DFT results

Formula & Space group & System & Method & Remark & Result & experimental value \\
\hline
GaAlAs$_{2}$ & P3m1 & (0001) in-plane biaxial strain of +0.5% & PET-MAD-S 1.6 (machine-learned potential) & - & average lattice thermal conductivity at 300 K 41.43 W/mK; κ$_{lat}$ ⊥ c at 300 K 44.43 W/mK; c-axis phonon thermal conductivity κ$_{ph}$ at T = 300 K 35.44 W/mK; orientation-averaged phonon thermal conductivity at 300 K for isotopically pure material 42.29 W/mK & unstrained Al0.5Ga0.5As (alloy, F-43m): thermal conductivity = 11 W/(m K) (alloy) \\
InAl$_{2}$P$_{3}$ & I-4m2 & pressure: 6 GPa & PET-OMAD-S (machine-learned potential) & - & average lattice thermal conductivity at 300 K 21.38 W/mK; κ$_{lat}$ ⊥ c at 300 K 25.10 W/mK; orientation-averaged phonon thermal conductivity at 300 K for isotopically pure material 21.42 W/mK & - \\
CuPN2 & I-42d & - & r2SCAN & doubtful: two programs disagree under PBEsol & average lattice thermal conductivity at 300 K 16.27 W/mK; κ$_{lat}$ ⊥ c at 300 K 14.91 W/mK; orientation-averaged phonon thermal conductivity at 300 K for isotopically pure material 16.34 W/mK & - \\
zinc-blende BeS & F-43m & -1% uniaxial strain along [110] & PET-OMat-S+D3(BJ) (machine-learned potential) & - & average lattice thermal conductivity at 300 K 226.2 W/mK; orientation-averaged phonon thermal conductivity at 300 K for isotopically pure material 252.3 W/mK & - \\
cubic AlP & - & - & PET-OMat-S+D3(BJ) (machine-learned potential) & - & average lattice thermal conductivity at 300 K 93.12 W/mK; orientation-averaged phonon thermal conductivity at 300 K for isotopically pure material 93.12 W/mK & thermal conductivity = 0.9 W/(cm K), or 90 W/(m K) (300 K) \\
GeO$_{2}$ & I4$_{1}$/amd & - & PET-MAD-S 1.6 (machine-learned potential) & - & average lattice thermal conductivity at 300 K 34.24 W/mK; κ$_{lat}$ ⊥ c at 300 K 34.55 W/mK; c-axis phonon thermal conductivity κ$_{ph}$ at T = 300 K 33.62 W/mK; orientation-averaged phonon thermal conductivity at 300 K for isotopically pure material 35.36 W/mK & GeO2 (P42/mnm): thermal conductivity = 52.9 W/(m K) (film, 1100 nm, along c, 300 K, time-domain thermoreflectance) \\
beta-Si$_{3}$N$_{4}$ & - & (0001) in-plane biaxial strain of +0.5% & PET-OMat-S (machine-learned potential) & - & average lattice thermal conductivity at 300 K 154.0 W/mK; κ$_{lat}$ ⊥ c at 300 K 109.2 W/mK; c-axis phonon thermal conductivity κ$_{ph}$ at T = 300 K 243.6 W/mK; orientation-averaged phonon thermal conductivity at 300 K for isotopically pure material 160.9 W/mK & unstrained Si3N4 (P63/m): thermal conductivity = 20 W/(m K) (ceramic, 298 K, hot-pressed 1900 °C, 4 wt% Y2O3 additive), thermal conductivity = 69 W/(m K) (in the basal plane, 300 K); unstrained Si3N4 (β, P63/m): thermal conductivity = 180 W/(m K) (along c, individual grain in sintered ceramic, thermoreflectance microscopy) \\
Zr3GeO8 & C2/m & - & PBEsol & doubtful & average lattice thermal conductivity at 300 K 5.703 W/mK; orientation-averaged phonon thermal conductivity at 300 K for isotopically pure material 5.737 W/mK & - \\
ZnSiN$_{2}$ & R-3m & pressure: 6 GPa & PET-OMat-S+D3(BJ) (machine-learned potential) & - & average lattice thermal conductivity at 300 K 16.00 W/mK; κ$_{lat}$ ⊥ c at 300 K 19.17 W/mK; c-axis phonon thermal conductivity κ$_{ph}$ at T = 300 K 9.662 W/mK; orientation-averaged phonon thermal conductivity at 300 K for isotopically pure material 16.57 W/mK & - \\
MgZn2O3 & I4/mmm & at 3 GPa & PET-MAD-S 1.6 (machine-learned potential) & - & average lattice thermal conductivity at 300 K 16.02 W/mK; κ$_{lat}$ ⊥ c at 300 K 17.34 W/mK; orientation-averaged phonon thermal conductivity at 300 K for isotopically pure material 16.34 W/mK & - \\
PtS$_{2}$ & Fd-3m & - & PET-OMAD-S+D3(BJ) (machine-learned potential) & - & average lattice thermal conductivity at 300 K 44.46 W/mK; orientation-averaged phonon thermal conductivity at 300 K for isotopically pure material 45.68 W/mK & PtS2 (P-3m1): thermal conductivity = 85.6 W/(m K) (film, 4 nm, in the basal plane, 295 K, optothermal Raman) \\
AgCuAl2O4 & P-6m2 & +1% biaxial strain in the (0001) plane & PET-OMAD-S (machine-learned potential) & - & average lattice thermal conductivity at 300 K 28.36 W/mK; κ$_{lat}$ ⊥ c at 300 K 31.93 W/mK; c-axis phonon thermal conductivity κ$_{ph}$ at T = 300 K 21.22 W/mK; orientation-averaged phonon thermal conductivity at 300 K for isotopically pure material 28.58 W/mK & - \\
Zn$_{3}$S$_{2}$Se & P6$_{3}$mc & - & PET-MAD-S 1.6 (machine-learned potential) & - & average lattice thermal conductivity at 300 K 16.93 W/mK; κ$_{lat}$ ⊥ c at 300 K 17.75 W/mK; c-axis phonon thermal conductivity κ$_{ph}$ at T = 300 K 15.31 W/mK; orientation-averaged phonon thermal conductivity at 300 K for isotopically pure material 17.84 W/mK & - \\
2H beta-GaSe & - & - & PET-OMat-S+D3(BJ) (machine-learned potential) & - & average lattice thermal conductivity at 300 K 14.52 W/mK; κ$_{lat}$ ⊥ c at 300 K 20.83 W/mK; c-axis phonon thermal conductivity κ$_{ph}$ at T = 300 K 1.901 W/mK; orientation-averaged phonon thermal conductivity at 300 K for isotopically pure material 15.18 W/mK & GaSe (P-6m2): thermal conductivity = 2 W/(m K) (single crystal, along c, 300 K, read from curves of Guseinov & Rasulov 1966); GaSe (phase not stated): thermal conductivity = 9 W/(m K) (in the basal plane) \\
MgZnO2 & P-6m2 & - & r2SCAN & - & average lattice thermal conductivity at 300 K 29.97 W/mK; κ$_{lat}$ ⊥ c at 300 K 24.84 W/mK; c-axis phonon thermal conductivity κ$_{ph}$ at T = 300 K 40.22 W/mK; orientation-averaged phonon thermal conductivity at 300 K for isotopically pure material 31.16 W/mK & - \\
MgZnS2 & P3m1 & +3% uniaxial strain along [1-100] & PET-MAD-S 1.6 (machine-learned potential) & - & average lattice thermal conductivity at 300 K 16.61 W/mK; κ$_{lat}$ ⊥ c at 300 K 17.99 W/mK; c-axis phonon thermal conductivity κ$_{ph}$ at T = 300 K 13.84 W/mK; orientation-averaged phonon thermal conductivity at 300 K for isotopically pure material 17.37 W/mK & - \\
Zn$_{2}$SO & Pmc2$_{1}$ & - & r2SCAN & - & average lattice thermal conductivity at 300 K 18.39 W/mK; orientation-averaged phonon thermal conductivity at 300 K for isotopically pure material 19.10 W/mK & - \\
Ga$_{2}$AlSb$_{3}$ & I-4m2 & - & PET-OMat-S (machine-learned potential) & - & average lattice thermal conductivity at 300 K 27.68 W/mK; κ$_{lat}$ ⊥ c at 300 K 29.58 W/mK; orientation-averaged phonon thermal conductivity at 300 K for isotopically pure material 28.12 W/mK & - \\
wurtzite ZnTe & P6$_{3}$mc & - & PET-OMat-S+D3(BJ) (machine-learned potential) & - & average lattice thermal conductivity at 300 K 16.75 W/mK; κ$_{lat}$ ⊥ c at 300 K 16.11 W/mK; c-axis phonon thermal conductivity κ$_{ph}$ at T = 300 K 18.03 W/mK; orientation-averaged phonon thermal conductivity at 300 K for isotopically pure material 17.39 W/mK & ZnTe (F-43m): thermal conductivity = 18 W/(m K) (300 K); ZnTe (cubic, F-43m): thermal conductivity = 0.18 W/(cm K), or 18 W/(m K) (300 K) \\
SrPbMo$_{2}$O$_{8}$ & I-4 & - & r2SCAN & - & average lattice thermal conductivity at 300 K 1.585 W/mK; κ$_{lat}$ ⊥ c at 300 K 1.664 W/mK; c-axis phonon thermal conductivity κ$_{ph}$ at T = 300 K 1.427 W/mK; orientation-averaged phonon thermal conductivity at 300 K for isotopically pure material 1.591 W/mK & - \\
HfZrO$_{4}$ & I-4m2 & pressure: 5 GPa & PET-OMat-S (machine-learned potential) & - & average lattice thermal conductivity at 300 K 11.79 W/mK; κ$_{lat}$ ⊥ c at 300 K 14.69 W/mK; c-axis phonon thermal conductivity κ$_{ph}$ at T = 300 K 5.987 W/mK; orientation-averaged phonon thermal conductivity at 300 K for isotopically pure material 11.85 W/mK & - \\
InN & F-43m & -1.2% biaxial strain in the (001) plane & PET-OMAD-S+D3(BJ) (machine-learned potential) & - & average lattice thermal conductivity at 300 K 101.2 W/mK; κ$_{lat}$ ⊥ c at 300 K 99.02 W/mK; c-axis phonon thermal conductivity κ$_{ph}$ at T = 300 K 105.6 W/mK; orientation-averaged phonon thermal conductivity at 300 K for isotopically pure material 102.2 W/mK & unstrained InN (P63mc): thermal conductivity = 120 W/(m K) (295 K), thermal conductivity = 1.2 W/(cm K) \\
BAl2PAs2 & I-4m2 & - & PET-MAD-S 1.6 (machine-learned potential) & doubtful & average lattice thermal conductivity at 300 K 66.56 W/mK; κ$_{lat}$ ⊥ c at 300 K 75.48 W/mK; orientation-averaged phonon thermal conductivity at 300 K for isotopically pure material 67.49 W/mK & - \\
ScAsSe$_{3}$ & P2$_{1}$/m & - & PET-OMAD-S+D3(BJ) (machine-learned potential) & doubtful & average lattice thermal conductivity at 300 K 2.424 W/mK; orientation-averaged phonon thermal conductivity at 300 K for isotopically pure material 2.437 W/mK & - \\
GaAl$_{2}$N$_{3}$ & Imm2 & - & PET-OMat-S (machine-learned potential) & - & average lattice thermal conductivity at 300 K 94.31 W/mK; orientation-averaged phonon thermal conductivity at 300 K for isotopically pure material 99.00 W/mK & - \\
NaLi$_{2}$Sb & R3m & - & PBEsol & doubtful & average lattice thermal conductivity at 300 K 2.254 W/mK; κ$_{lat}$ ⊥ c at 300 K 2.775 W/mK; orientation-averaged phonon thermal conductivity at 300 K for isotopically pure material 2.264 W/mK & - \\
PtS & P4$_{2}$/mmc & - & PET-OMat-S (machine-learned potential) & - & average lattice thermal conductivity at 300 K 58.17 W/mK; κ$_{lat}$ ⊥ c at 300 K 58.51 W/mK; c-axis phonon thermal conductivity κ$_{ph}$ at T = 300 K 57.50 W/mK; orientation-averaged phonon thermal conductivity at 300 K for isotopically pure material 60.73 W/mK & - \\
PtN$_{2}$ & Pa-3 & - & PET-MAD-S 1.6 (machine-learned potential) & - & average lattice thermal conductivity at 300 K 243.9 W/mK; orientation-averaged phonon thermal conductivity at 300 K for isotopically pure material 267.0 W/mK & - \\
MgAgAs-type TiPtGe & - & - & PET-OMat-S (machine-learned potential) & - & average lattice thermal conductivity at 300 K 21.45 W/mK; orientation-averaged phonon thermal conductivity at 300 K for isotopically pure material 22.16 W/mK & - \\
BC8 Si & - & (001) in-plane biaxial strain of -3% & PET-OMat-S (machine-learned potential) & metallic, and in good metals electrons carry most of the heat; the lattice part leaves out scattering by electrons, so may be too high & average lattice thermal conductivity at 300 K 19.26 W/mK; orientation-averaged phonon thermal conductivity at 300 K for isotopically pure material 19.61 W/mK & unstrained Si (Ia-3): thermal conductivity = 20 W/(m K) (polycrystal, 300 K, measured total) \\
Mg$_{5}$ZnO$_{6}$ & P4/mmm & (001) in-plane biaxial strain of +3% & r2SCAN & - & average lattice thermal conductivity at 300 K 14.90 W/mK; κ$_{lat}$ ⊥ c at 300 K 16.44 W/mK; c-axis phonon thermal conductivity κ$_{ph}$ at T = 300 K 11.83 W/mK; orientation-averaged phonon thermal conductivity at 300 K for isotopically pure material 15.28 W/mK & - \\
Sc$_{3}$AlN$_{4}$ & Cmmm & - & PET-OMAD-S (machine-learned potential) & - & average lattice thermal conductivity at 300 K 14.59 W/mK; orientation-averaged phonon thermal conductivity at 300 K for isotopically pure material 14.60 W/mK & - \\